DFT results

ordered K0.5Li0.5S [P3m1, No. 156]; DFT (LDA); directionally averaged hole effective mass (harmonic mean): 0.866 m₀
Be5 Cd3 Hg3 S12 Zn1 [P31m, No. 157], ε_biax = -1.5% in the (0001) plane; DFT (r2SCAN); mean atomic volume: 20 Å^3/atom
Cu6S5Se [P3m1]; DFT (LDA); electronic density of states near the Fermi level (within about 0.4 eV): 0.724 states/eV per atom
zircon-type thorium germanate, uniaxial strain ε = -2% along [100]; DFT (r2SCAN); low-frequency dielectric constant: 13
hexagonal BaVSe3 [P63/mmc]; MACE-MPA-0 (machine-learned potential); mean atomic volume: 25 Å^3/atom [observed: volume 24.87 Å³/atom (diffraction)]
Cu1 Mg1 O2 [P4mm, No. 99]; rev-vdW-DF2; mean atomic volume: 13 Å^3/atom
RuAsI [P-6m2], on the lattice of MoAsI; optB88-vdW; net spin moment: 0.2 μB/atom
rhodium silicide [P21/c, No. 14], uniaxial strain ε = -3.6% along [001]; DFT (PBEsol) (remark: doubtful: the average over energy may be far from the value at the Fermi level itself, and can even change the other way); electronic density of states near the Fermi level (within about 0.2 eV): 0.080 states/eV per atom
ZrMoCl4 [P2/m]; rev-vdW-DF2; ρ_calc: 4.600 g/cm3; mean nearest-neighbour distance: 2.524 Å; unit-cell parameter a: 5.543 Å; lattice parameter b: 3.263 Å; cell parameter along the c axis: 6.566 Å; lattice angle β of the conventional cell: 90.40 °
ordered GaTe0.5S0.5 [R-3m, No. 166]; r²SCAN+rVV10; theoretical bandgap energy: 0.0 eV
CsAuSe [Cmcm], +0.75% biaxial strain in the (001) plane; DFT (r2SCAN); lowest q = 0 optical phonon frequency ν_opt (minus sign if imaginary): 12.00 cm⁻¹
Pd5 Ti3 [P4/mmm, No. 123]; DFT (PBE); mean atomic volume: 16 Å^3/atom
delafossite CuRhO2, ε_biax = +3.6% in the (0001) plane; DFT (PBE); lowest q = 0 optical phonon frequency ν_opt (minus sign if imaginary): 133.4 cm⁻¹
hexagonal Ag2O [P-3m1], +4.5% biaxial strain in the (0001) plane; DFT (r2SCAN); lowest q = 0 optical phonon frequency ν_opt (minus sign if imaginary): 132.6 cm⁻¹
NbTeF2 [P4/mmm], +1.2% biaxial strain in the (001) plane; DFT (PBEsol) (remark: without LO-TO splitting); highest optical phonon frequency at Γ: 483 cm⁻¹
NaCl-type sodium iodide, uniaxial strain ε = -3% along [111]; DFT (r2SCAN) (remark: doubtful: differences from other cells or methods may come from unequal k-meshes, smearings or other settings; without LO-TO splitting); highest optical phonon frequency at Γ: 119 cm⁻¹ [observed: NaI (Fm-3m): highest zone-centre phonon 115 cm⁻¹ (film, far-infrared transmission)]